Calculated properties

We ran r2SCAN+rVV10 on TaS2 [R-3m, No. 166] and found that its unit cell dimension a is 3.365 Å, its lattice constant c is 18.22 Å, its ρ is 6.834 g/cm^3, its average nearest-neighbor distance is 2.467 Å and its mean nearest-neighbour (NN) distance of tantalum for a coordination number of 6 is 2.467 Å. When TaS2 (phase not stated) is measured, the density is 6.86 g/cm³. When Rh3Zn2In [P4/mmm] is calculated with r²SCAN, the unit cell dimension a is 3.070 Å, the lattice constant c is 9.121 Å, the ρ is 10.71 g/cm^3 and the average nearest-neighbor distance is 2.629 Å. We ran r²SCAN on TiB [Pnma, No. 62] and found that its unit cell dimension a is 6.104 Å, its b-axis length is 3.047 Å, its lattice constant c is 4.556 Å, its ρ is 4.599 g/cm^3 and its average nearest-neighbor distance is 2.080 Å. When it is measured, a = 6.14, b = 3.06, c = 4.57 Å (polycrystal, Debye-Scherrer X-ray powder diffraction, on the paper's own axes) and the density is 4.52 g/cm³. We ran r²SCAN on B4AlSb3As2 [Imm2, No. 44] (uniaxial strain ε = +1.5% along [001]) and found that its unit cell dimension a is 3.656 Å, its b-axis length is 18.91 Å, its lattice constant c is 5.279 Å, its ρ is 5.329 g/cm^3, its average nearest-neighbor distance is 2.209 Å and its shortest As nearest-neighbour distance is 2.100 Å.